Computed values

CaPtSn (P-62m), (10-10) surface, 6.4 Å film by PET-OMat-S (machine-learned potential) => γ_surf 0.84 J/m^2
HfOsP (P31m, No. 157), selenium on the phosphorus site (next to 6 Hf and 3 Os), sublattice concentration 1/9 by DFT (PBEsol) => DOS near E_F (about ±0.4 eV) 0.440 states/eV per atom
InAl2P2Sb (I-4m2, No. 119) by PET-OMAD-S (machine-learned potential) => cell volume per atom 24.7 Å3/atom
ordered PbSe0.5Te0.5 (100) surface (Pmmn, No. 59), t_film = 17.7 Å by hybrid DFT (HSE06) => electron affinity χ 3.82 eV
NbSi4C5 (I-4m2, No. 119), neutral missing carbon atom (site 3 of 3), calculated in a cell of 50 atoms by hybrid DFT (HSE06) => DOS near E_F (about ±0.4 eV) 0.130 states/eV per atom
TlCuSe (P4/nmm, No. 129) by rev-vdW-DF2 => theoretical band gap E_g 0.00 eV; vs experiment: TlCuSe (P4/nmm): band gap 0.56 eV (polycrystal, doped, Arrhenius fit of Hall carrier density)
ScSb3Se6 (P1, No. 1) by r2SCAN+D3(BJ) => theoretical widest DOS gap near the Fermi level E_F 0.479 eV, theoretical HOMO-LUMO energy gap ΔE_HL 0.479 eV
ordered Zn2Si0.5Ge0.5O4 (I-4, No. 82) by rigid-ion Morse (force field) => isotropic aggregate V_S 2.883 km/s, Debye temperature Θ_D from the average sound velocity 425.8 K
Ag8As (I4/mmm, No. 139), gold on the silver site (next to 10 Ag and 2 As), sublattice concentration 1/24 by DFT (PBEsol) => substitution energy -0.10 eV
L12 TiCo3 (Pm-3m), Ge substituting for Co, 1 in 24 by DFT (r2SCAN) (remark: doubtful: the cells may differ in a second way, such as a distortion that only some of them made, so their differences needn't come from the stated change) => substitution energy -0.49 eV
WTiMo2Se8 (Pmm2, No. 25) by DFT (r2SCAN) => DOS near E_F (about ±0.4 eV) 0.323 states/eV per atom
triiron silicide (Fe3Si) (Fm-3m, No. 225), iridium on the iron site (next to 8 Fe), sublattice concentration 1/24 by HSE03 => DOS near E_F (about ±0.4 eV) 0.430 states/eV per atom, spin polarisation near the Fermi level -52.20 %, cell spin magnetic moment 61.54 μB, maximum local spin moment 3.072 μB